formula	symmetry	functional	volume [Å^3/atom]	measured
Mn3TeO6	#148	r²SCANh	12.0	volume = 12.11 Å³/atom (293 K, diffraction)